Simulation summary

crystal & symmetry & system & theory & calculated energy band gap [eV] & experiment \\
\hline
Rh3Ag2Cu2 & I4mm & - & DFT (LDA) & 0.00 & - \\
RbK2Cu3P2 & R-3m & +2.25% uniaxial strain along [11-20], other dimensions held & DFT-PBEsol & 1.18 & - \\
fcc argon & - & - & HSE06+D3 & 10.19 & band gap 14.2 eV (fcc) \\
In₅GaP₆ & P3m1, #156 & (0001)-plane biaxial strain: +1% & WC & 0.33 & - \\
BaLaTi₂N₅ & P4/mmm, #123 & - & vdW-DF3-opt2 & 0.00 & - \\
PtNiSi₂ & Pm, #6 & (001)-plane biaxial strain: -1.6% & LAK & 0.00 & - \\
Pb₄CdS₃Se₂ & I4/mmm, #139 & uniaxial [001] strain of +2.4%, laterally clamped & evGW0@r2SCAN & 0.99 & - \\
MoP2 & C2/m & - & DFT (LDA) & 0.00 & MoP2 (orthorhombic Cmc21): band gap 0 eV (metallic, no gap) \\